First-principles data

Compound & Symmetry & System & Functional & Remark & Result & experiment \\
\hline
CaSnTe₂ (calcium tin telluride) & P4/mmm & - & r2SCAN & - & high-frequency dielectric constant ε_∞ (r2SCAN) 22.27 & - \\
Na₆SeS₅ & P321 & - & r²SCAN+rVV10 & - & average volume per atom 22 A^3/atom & - \\
intermetallic Zr₂VAl₃ & P4/mmm & - & r2SCAN & - & compression modulus 110 GPa & - \\
Ag₈Mn₇PoF₄₈ & P1 & - & r²SCAN+U & - & formation energy -2.1 eV atom⁻¹ & - \\
Ir₂BiSb₅ (iridium bismuth antimonide) & C2/m & (110) face & r2SCAN & on the BiSb2 side of (110), nearest to Ir & r²SCAN transition state energy for dissociative chemisorption of H₂ -0.01 eV & - \\
CuNb₇S₁₆ (copper niobium sulfide) & P2/c & (001) face & r²SCAN+rVV10 & - & E_vac − E_F 6.1 eV & - \\
Ba23AgW7TcO48 & F-43m & - & HSEsol & - & calculated E_gap with SO coupling 1.82 eV; ρ 6.75 g/cm3; decomposition energy (negative if stable) 108 meV/atom & - \\
TiGe (titanium germanide) & Fm3̄m & - & r2SCAN & - & average vacancy-set energy 2.33 eV & - \\
TaWSe4 & P-3m1 & - & r²SCAN+D4 & - & average volume per atom 22 A^3/atom & - \\
YVO4 & I41/amd & - & r2SCAN & - & formation energy -3.3 eV atom⁻¹ & - \\
BaHgSe₂ (barium mercury selenide) & Pnma & (001) face & the study of adsorption in HSE06 (starting from r²SCAN+rVV10's structures) & - & E_ad of O using HSE06 1.86 eV; E_ad of S using HSE06 0.53 eV; E_ads(O) − E_ads(S) (HSE06) 1.33 eV & - \\
orthorhombic Fe3B & Pnma & (011) surface, slab: large & r2SCAN & - & oxygen adsorption energy calculated with the r²SCAN functional -0.88 eV & - \\
Co7Al3 & C2/m & (101) surface & r2SCAN & - & surface energy 2.2 J/m² & - \\
Sr6YAl(BO3)6 & R-3 & - & DD-RSH-CAM with spin-orbit coupling & - & calculated band gap 8.9 eV & - \\
Al₇O₉N & C2/m & - & r2SCAN & - & average volume per atom 10 A^3/atom & - \\
Y₂HfN₂Se₂ & I4₁/acd & - & r2SCAN & - & magnetic moment 0.0 μB per atom & - \\
Cs₄AsCl₃ & P2₁ & - & r²SCAN+rVV10 & - & ρ 3.66 g/cm3; decomposition energy (negative if stable) 53 meV/atom; cohesive energy (E_coh) 3.12 eV atom⁻¹ & - \\
B2 SnTe & - & (310) face & r²SCAN+rVV10 & perhaps lowered by a distortion & surface energy 0.2 J/m² & - \\
Rh₃SbTe₂ & Cmcm & (010) face & r2SCAN & on the second side of (010), next to Rh & r2SCAN dissociative adsorption energy of H₂ (adjacent fragments) -0.12 eV & - \\
Al₃RuO₆ (aluminum ruthenium oxide) & R3̄ & (112̄6) face & r2SCAN & - & surface energy 2.0 J/m² & - \\
β-MgMoO₄ & - & - & r²SCAN+U & - & calculated smallest direct gap 4.18 eV & optical gap 4.97 eV (the energy at which the edge's Urbach tails converge, from 100 to 500 K, by optical absorption, on a single crystal) \\
Mg3HgSe3S & R3m & - & r²SCAN+rVV10 & - & average volume per atom 26 A^3/atom & - \\
Zr5In12Sn3 & I4/m & (101) surface & r2SCAN & - & surface energy 1.0 J/m² & - \\
intermetallic Ti₁₀Mo₇Al₄₇ & Pmmm & neutral Mo vacancy & r2SCAN & - & change in total cell magnetization due to one vacancy 0.00 μ_B & - \\